Calculated properties

Compound, Symmetry, Case, Functional, Remark, Theoretical VBM–CBM gap [eV], measured
AuCd2GaS4, "I-42m, no. 121", -, SCAN0, -, 2.23, -
TiPt2S5Se, Cm, -, HSE06+D3(BJ), -, 1.32, -
ordered ScSe0.2S0.8, "R-3m, no. 166", -, HSE06, -, 0.00, -
Co2NiPdPt2, "P4mm, no. 99", ε_biax = +1.5% in the (001) plane, PBEsol+SOC, -, 0.00, -
Ba2GeSe4, "P21/m, no. 11", "+3% equibiaxial strain in (100), other strain components zero", HSE06, -, 2.52, -
BaPb, "P-1, no. 2", -, LDA, -, 0.00, -
Ga7InSe5Te3, "P3m1, no. 156", ε_biax = -3% in the (0001) plane, evGW0@r2SCAN, -, 0.85, -
Ni2Pd3, "C2/c, no. 15", in the ferromagnetic phase, HSE06, -, 0.00, -
MnO6Pb2W, "P21/c, no. 14", -, HSE06, not the ground state, 2.45, -
AsPdRh, "P-62m, no. 189", -, HSE06, -, 0.00, -
SbCl5, P21/c, -, HSE06+D3(BJ), -, 2.96, -
AgCuHgSiS4, I-4, -, r2SCAN50, -, 4.19, -
K2SnBr6, I4/m, on the lattice of K2GeBr6, r2SCAN, -, 2.00, -
K2Se2Zn, "Ibam, no. 72", constrained to the K2MnSe2 lattice, LDA, -, 1.95, "unstrained K2Se2Zn (Ibam): band gap = 3.4 eV (powder, diffuse reflectance)"
HfSSe, "P63mc, no. 186", -, LDA, -, 0.42, -
AsB2P, "R3m, no. 160", ε_biax = +1.2% in the (10-10) plane, evGW@r2SCAN, -, 1.68, -